According to r²SCAN, YInW2N6 [P21/c] has a mean atomic volume of 14.5 Å^3/atom. At the r2SCAN+rVV10 level, monoclinic GeSb2Se6 [C2/c, no. 15] shows a mean atomic volume of 29.4 Å^3/atom. At the r2SCAN+rVV10 level, orthorhombic BrCoI [I212121, no. 24] shows a mean atomic volume of 31.9 Å^3/atom. At the r²SCAN level, rhombohedral As2BiGeIn3Sn [R3m, no. 160] shows a mean atomic volume of 30.9 Å^3/atom. According to r²SCAN, hexagonal Cl7FrW [P63/mmc, no. 194] has a mean atomic volume of 39.0 Å^3/atom. According to r2SCAN+U, monoclinic Ni2O5Zn2 [C2/m, no. 12] has a mean atomic volume of 9.8 Å^3/atom. At the r2SCAN+rVV10 level, cubic AuIn2Li [Fm-3m, no. 225] shows a mean atomic volume of 19.1 Å^3/atom. According to r²SCAN, Li3BaHoO4 [C2/m] has a mean atomic volume of 12.2 Å^3/atom. At the r2SCAN+rVV10 level, orthorhombic CoLa2S5Ti [Pnma, no. 62] shows a mean atomic volume of 20.1 Å^3/atom. According to r²SCAN, rhombohedral LiMnPb4S11Ta5 [R3m, no. 160] has a mean atomic volume of 20.6 Å^3/atom. According to r2SCAN+rVV10, monoclinic Mn2Sb4Zn3 [Cm, no. 8] has a mean atomic volume of 22.9 Å^3/atom. According to r²SCAN, tetragonal HfNbSi2 [P4/mbm, no. 127] has a mean atomic volume of 16.3 Å^3/atom. At the r2SCAN+rVV10 level, monoclinic AsTe [P21/c, no. 14] shows a mean atomic volume of 31.1 Å^3/atom. According to r²SCAN, monoclinic Mn3ScSi [C2/m, no. 12] has a mean atomic volume of 15.0 Å^3/atom. At the r2SCAN+rVV10 level, V2SiSe5 [P21/m] shows a mean atomic volume of 21.9 Å^3/atom. At the r²SCAN level, cubic Ge6Rh7Y4 [Im-3m, no. 229] shows a mean atomic volume of 17.2 Å^3/atom. According to r2SCAN+rVV10, trigonal CIn [P-3m1, no. 164] has a mean atomic volume of 18.1 Å^3/atom. As measured, MnO (Fm-3m) has a volume of 10.98 Å³/atom (diffraction). According to r2SCAN+U, orthorhombic MnO (manganese(II) oxide) [Pca21, no. 29] has a mean atomic volume of 13.7 Å^3/atom. At the r2SCAN+U level, Fe5AlMo2O12 [R3] shows a mean atomic volume of 10.4 Å^3/atom. At the r2SCAN+rVV10 level, monoclinic AlCd4PTe4 [P21, no. 4] shows a mean atomic volume of 31.6 Å^3/atom. According to r²SCAN, Sc7N [P63/mmc] has a mean atomic volume of 21.4 Å^3/atom. According to r²SCAN, orthorhombic Ag2Ge3Ti3 [Cmcm, no. 63] has a mean atomic volume of 16.9 Å^3/atom. According to r2SCAN+U, tetragonal CrO6V2 [P42/mnm, no. 136] has a mean atomic volume of 9.8 Å^3/atom. At the optB88-vdW level, orthorhombic CoNb4SiTe4 [Ibam, no. 72] shows a mean atomic volume of 23.3 Å^3/atom. According to r2SCAN+rVV10, monoclinic Mg3P4Y2 [P2/m, no. 10] has a mean atomic volume of 20.9 Å^3/atom. According to r²SCAN, trigonal Au2TcTl5 [P321, no. 150] has a mean atomic volume of 26.1 Å^3/atom. According to r²SCAN, monoclinic Cu2O5Ru2 [P21, no. 4] has a mean atomic volume of 10.8 Å^3/atom. Experimentally, NaSiBO4 (P63) has a volume of 10.25 Å³/atom (diffraction). According to r²SCAN, NaSiBO4 [P63] has a mean atomic volume of 10.2 Å^3/atom. According to r²SCAN, rhombohedral Al4C2Ge [R-3m, no. 166] has a mean atomic volume of 15.3 Å^3/atom. According to r²SCAN, monoclinic Hf3N5Sc [Cm, no. 8] (no spin) has a mean atomic volume of 12.9 Å^3/atom. According to r²SCAN, orthorhombic BLaRh [Cmmm, no. 65] has a mean atomic volume of 17.8 Å^3/atom. At the r²SCAN level, CaPbO3 [Pnma] shows a mean atomic volume of 13.7 Å^3/atom.